Calculated properties

crystal & symmetry & case & method & remark & result & lab value \\
\hline
niobium tungsten carbide (Nb5WC3) & P3m1, No. 156 & - & MACE-MPA-0 (machine-learned potential) & - & bulk modulus K 239 GPa & - \\
zinc nickel phosphide (ZnNiP) & I4/mmm, No. 139 & constrained to the MgNiP lattice & r²SCAN & - & electronic DOS in a window of about ±0.2 eV centered on the Fermi energy 0.291 states/eV per atom; ħω_p (directional average) 4.202 eV; intraband plasma energy for polarisation parallel to the basal plane 4.568 eV; c-axis Drude plasma frequency 3.354 eV; direction-averaged ρλ 17.17 10⁻¹⁶ Ω m²; bulk resistivity × MFP, basal plane 14.77 10⁻¹⁶ Ω m² & - \\
cesium magnesium lead chloride (Cs2MgPbCl6) & Fm-3m, No. 225 & - & vdW-DF3-opt1 & - & ΔHf -1.96 eV/atom & - \\
C4 Cr4 N2 Nb1 Ta1 & Imm2, No. 44 & - & MACE-MPA-0 (machine-learned potential) & - & Hill shear modulus 129.6 GPa; E_Hill 336.5 GPa; maximum phonon frequency at Γ (simulation cell) 529.5 cm^-1; ΔE_mix vs. Amm2 NbCr2C2N and Amm2 TaCr2C2N 0.117 meV atom⁻¹; Poisson's ratio (Voigt–Reuss–Hill average) 0.299; longitudinal sound speed in the polycrystalline material 7.348 km s⁻¹ & - \\
Co3Ag2Cu3 intermetallic & P3m1, No. 156 & - & GGA-PBEsol & - & minimum optical phonon frequency ω_min at the Γ point (imaginary modes negative) 36.74 cm^-1 & - \\
MgSc2ZrN4 & I-42m & - & MACE-MPA-0 (machine-learned potential) & - & bulk modulus K 125 GPa & - \\
PbF2 & Fm-3m & - & PBEsol0 & - & volume per atom 16.9 Å³/atom & volume = 18.02 Å³/atom (diffraction) \\
TaRu5Al4 intermetallic & P4/mmm, No. 123 & - & HSE & - & bulk modulus K 234 GPa & - \\
As1 Mo1 P1 & Cmc2_1, No. 36 & ε_biax = -0.75% in the (001) plane & r²SCAN & - & minimum optical phonon frequency ω_min at the Γ point (imaginary modes negative) 148.5 cm^-1 & - \\
ordered Ga0.8Al0.2Sb & Imm2, No. 44 & [001]–[010] shear strain: +4.5% & GGA-PBEsol & - & minimum optical phonon frequency ω_min at the Γ point (imaginary modes negative) 45.71 cm^-1 & - \\
ordered Sn0.5Ge0.5 & C2/m, No. 12 & - & r²SCAN & doubtful: it relaxed to a cell whose proportions differ from the given one's by over 8% & electronic DOS in a window of about ±0.2 eV centered on the Fermi energy 0.361 states/eV per atom; Fermi velocity averaged over the Fermi surface 10.09 10⁵ m/s; ħω_p (directional average) 7.384 eV; direction-averaged ρλ 11.21 10⁻¹⁶ Ω m² & - \\
Cd4 Mg1 Se5 Te1 Zn1 & Cm, No. 8 & - & r²SCAN & - & minimum optical phonon frequency ω_min at the Γ point (imaginary modes negative) 34.41 cm^-1 & - \\
silicon(IV) oxide & C222_1, No. 20 & at 4 gigapascals & HSE & - & computed energy band gap 7.76 eV & SiO2 (amorphous, fused silica) at ambient pressure: band gap = 8.7 eV \\
C5 Hf2 Si3 & I-4m2, No. 119 & - & rev-vdW-DF2 & - & electronic DOS in a window of about ±0.2 eV centered on the Fermi energy 0.084 states/eV per atom & - \\
cadmium tin selenide (CdSnSe) & P3m1, No. 156 & - & HSE & - & electronic DOS in a window of about ±0.2 eV centered on the Fermi energy 0.289 states/eV per atom; Fermi velocity averaged over the Fermi surface 8.338 10⁵ m/s; Hill shear modulus 17.84 GPa; E_Hill 46.73 GPa; elastic stiffness coefficient c11 65.70 GPa; elastic stiffness coefficient c12 17.24 GPa & - \\
Al1 B2 In1 P2 Sb2 & Pmm2, No. 25 & - & PET-MAD-S 1.6 (machine-learned potential) & - & ΔHf 0.09 eV/atom & - \\
yttrium nickel silicide (Y2NiSi) & Amm2, No. 38 & - & r²SCAN & - & D_calc 5.136 g/cm^3; mean NN distance 2.697 Å; lattice constant a 4.047 Å; b-axis length 3.985 Å; unit-cell parameter c 10.61 Å; mean bond length between the Ni site and its 2 nearest neighbours 2.452 Å & - \\
GaAl2P3 & P3m1 & at 1.5 GPa & GGA-PBEsol & - & volume per atom 20.0 Å³/atom & - \\
yttrium indium nitride (Y2InN) & P6_3/mmc, No. 194 & - & GGA-PBEsol & - & minimum optical phonon frequency ω_min at the Γ point (imaginary modes negative) 51.15 cm^-1; ρab (phonon-limited, 300 K) 28.24 uOhm cm; phonon-limited electrical resistivity ρc at 300 K 172.4 uOhm cm; electron-phonon coupling strength λ 0.586; electron mean free path at 300 K 4.231 nm & - \\
Cd2 S3 Se1 Zn2 & Cmm2, No. 35 & +1.2% uniaxial deformation along [010] & WC & - & computed energy band gap 1.07 eV & - \\
Pt5Au intermetallic & Cmmm, No. 65 & - & SCAN+rVV10 & - & electronic DOS in a window of about ±0.2 eV centered on the Fermi energy 1.241 states/eV per atom & - \\
K2Ba2AsP & P-4m2 & - & MACE-MPA-0 (machine-learned potential) & - & volume per atom 38.1 Å³/atom & - \\
C1 Si1 Sn6 & P3m1, No. 156 & - & MS0 & - & volume per atom 28.1 Å³/atom & - \\
CoAlGe & P4/nmm & +2% biaxial strain in the (110) plane, other dimensions held & OFR2 & - & electronic DOS in a window of about ±0.2 eV centered on the Fermi energy 0.372 states/eV per atom; spin polarisation of the electronic states near the Fermi level 33.85 %; largest on-site spin moment 0.553 Bohr magnetons; strain energy per atom 10.11 meV atom⁻¹; average in-plane stress (σxx + σyy)/2 (tensile > 0) 6.210 GPa & - \\